Task: estimate the vdW-DF-C09 result for GaAl$_{2}$B$_{3}$N$_{6}$ (Cm) (+1.5% uniaxial strain along [010]).
Answer: energy relative to the unstrained cell 3.653 meV/atom and uniaxial stress, positive in tension 8.572 GPa

Q: What does MACE-MPA-0 (machine-learned potential) give for MgCoO$_{2}$ (Ama2)?
A: The volume is 13 Å³/atom.

Q: What does rigid-ion Morse (force field) give for Mg$_{2}$Zn$_{3}$O$_{5}$ (Imm2) (-1.5% biaxial strain in the (010) plane)?
A: The energy relative to the unstrained cell is 3.330 meV/atom and the mean in-plane stress, positive in tension is -2.951 GPa.

Task: estimate the MACE-MPA-0 (machine-learned potential) result for BiGaO$_{3}$ (I4/mcm).
Answer: energy of formation -1.6 eV/atom

Q: What does DFT-PBE give for RuMn$_{3}$Te$_{8}$ (R$\bar{3}$)?
A: The net moment is 0.3 μB/atom.

Task: estimate the DFT-r2SCAN result for CdSb-type ZnSb.
Answer: lattice constant a 6.216 Å, lattice constant b 7.737 Å, lattice constant c 8.135 Å, density 6.355 g/cm³, mean distance to the nearest neighbour 2.660 Å and shortest distance from Zn to its first shell of neighbours 2.658 Å
In experiments on it, a = 6.205, b = 7.746, c = 8.103 Å (orthorhombic ZnSb, 300 K, powder XRD, on the paper's own axes) and the density is 6.33 g/cm³ (300 K).

Q: What does DFT-PBE give for AuCrO$_{2}$ (R$\bar{3}$m)?
A: The volume is 12 Å³/atom.

Task: estimate the PBE+D3(BJ) result for Sn$_{3}$S$_{5}$Se (P3m1) (-3% uniaxial strain along [0001]).
Answer: mean electron mass 0.34 m_e

Task: estimate the DFT-PBEsol result for TaNb$_{2}$P$_{3}$ (Imm2) (+0.75% shear strain between [010] and [100]).
Answer: mean distance to the nearest neighbour 2.513 Å, shortest distance from P to its first shell of neighbours 2.512 Å and longest distance from P to its first shell of neighbours 2.533 Å

Task: estimate the revPBE result for CrB-type CuZr (remark: doubtful).
Answer: mean Fermi velocity 2.284 10⁵ m/s

Task: estimate the DFT-PBE result for LaLuO$_{3}$ (P$\bar{3}$m1) (remark: doubtful).
Answer: mean electron mass 1.19 m_e

Q: What does DFT (LDA) give for LuVIn (Fmm2) (+1.5% biaxial strain in the (010) plane)?
A: The net moment is 0.0 μB/atom.

Task: estimate the DFT-r2SCAN result for PtAuNi$_{2}$Si$_{2}$ (P3m1) (-1.5% biaxial strain in the (0001) plane).
Answer: volume 14 Å³/atom

Task: estimate the PET-OMAD-S (machine-learned potential) result for Zn$_{3}$PAs (Cmme) (at 4 GPa).
Answer: volume 18 Å³/atom

Task: estimate the DFT-PBEsol result for wurtzite CdSe (P63mc).
Answer: density 5.671 g/cm³, mean distance to the nearest neighbour 2.629 Å, lattice constant a 4.296 Å, lattice constant c 7.012 Å and mean distance from the Cd site to its 4 nearest neighbours 2.630 Å
Experimentally, CdSe (P63mc) has a density of 5.66 g/cm³ (cadmoselite, wurtzite type, X-ray density) and a = 4.3, c = 7.002 Å (wurtzite).

Task: estimate the DFT-PBEsol result for 4H-Ge (P63/mmc) (+4.5% biaxial strain in the (0001) plane, other dimensions held).
Answer: theoretical band gap 0.0 eV